First-principles data

At the r2SCAN level, SnHf3O8 (Amm2) shows a calculated bandgap of 3.69 eV.
At the rev-vdW-DF2 level, ordered GeS0.25Se0.25Te0.5 (Pm) (-3% biaxial (001) strain at constant perpendicular cell length) shows an average nearest-neighbor distance ⟨dNN⟩ of 2.565 Å, a shortest Te–neighbor distance in the first coordination shell of 2.743 Å and a longest Te–X distance (X = first-shell neighbor) of 2.875 Å.
At the PBEsol level, GaIn2BAs4 (I-4) (biaxially strained by +2% in the (100) plane) shows an E_strained − E_unstrained of 5.884 meV per atom and a mean in-plane stress σ∥ (positive = tensile) of 2.155 GPa.
According to r2SCAN, HgSc2S4 (P-42m) has a hole effective mass mh* harmonically averaged over directions of 1.528 m₀.
According to PBEsol, ZnGeSi2O7 (C2) has a D_calc of 4.472 g/cm³, an average nearest-neighbor distance ⟨dNN⟩ of 1.681 Å, a lattice constant a of 6.435 Å, a unit-cell parameter b of 7.958 Å, a lattice parameter c of 4.586 Å and an interaxial angle β in the conventional cell of 104.5 deg.
According to MACE-MPA-0 (machine-learned potential), Ni6PtFe (Fm-3m) (ε_[111] = -3%, uniaxial) has an atomic volume of 11.6 Å3/atom.
According to PBE0@PBE, Sr2CP2Cl2 (C2/m) (-2% biaxial strain in the (001) plane) has a calculated minimum direct energy gap of 3.046 eV.
At the PBEsol level, B2 ZnAu shows an atomic volume of 15.2 Å3/atom. In the lab, ZnAu (Pm-3m) shows a volume of 15.48 Å³/atom (diffraction).
At the HSE06+D3(BJ) level, MgZn2N2 (P-3m1) shows a calculated minimum direct energy gap of 1.289 eV.
At the LDA level, PdPtGeSi (P21) shows an average DOS within approximately ±0.2 eV of the Fermi level of 0.266 states/eV per atom.
According to PET-OMAD-S (machine-learned potential), ordered Ta0.5Nb0.5WS4 (Cmmm) has a Hill-averaged shear modulus GH of 44.26 GPa and a VRH Young's modulus of 119.2 GPa.
At the PBE level, MgAl2O4 (R3m) (-0.5% biaxial strain in the (0001) plane) shows a lowest zone-center optical phonon frequency (negative if imaginary) of 219.7 cm-1, an average high-frequency dielectric constant of 3.125, a n_avg (long-wavelength limit, mean over directions) of 1.768 and a signed birefringence (nε − nω) of -0.003. Experiment gives unstrained MgAl2O4 (Fd-3m) an electronic permittivity of 2.96 (square of refractive index). Experiment gives unstrained MgAl2O4 (spinel, Fd-3m) a refractive index of 1.717 (single crystal, at 589 nm).
According to PET-OMat-S (machine-learned potential), ordered PbS0.5Se0.25Te0.25 (Cmmm) (ε_[010] = -2%, uniaxial) has an E_strained − E_unstrained of 4.484 meV per atom and a σ (uniaxial, tension positive) of -2.463 GPa.
According to PET-MAD-S 1.6+D3(BJ) (machine-learned potential), hafnium disulfide (Fd-3m) (biaxially strained by -2% in the (111) plane) has an E_strained − E_unstrained of 6.721 meV per atom and a mean in-plane stress σ∥ (positive = tensile) of -2.480 GPa.
According to CHGNet 0.3.0 (machine-learned potential), CuPt-ordered Ga0.5Al0.5As (ε_[0001] = +3%, uniaxial) has an atomic volume of 23.8 Å3/atom.
At the PBE level, cubic perovskite lead zirconate (optimized from Pm-3m input geometry) shows a D_calc of 7.892 g/cm³, an average nearest-neighbor distance ⟨dNN⟩ of 2.262 Å, a lattice constant a of 4.177 Å and a shortest interatomic distance involving Pb of 2.954 Å. As measured, it has a density of 7.9826 g/cm³ (cubic perovskite, 520 K, X-ray density from lattice constant) and a = 4.16 Å (cubic perovskite, paraelectric, 523 K).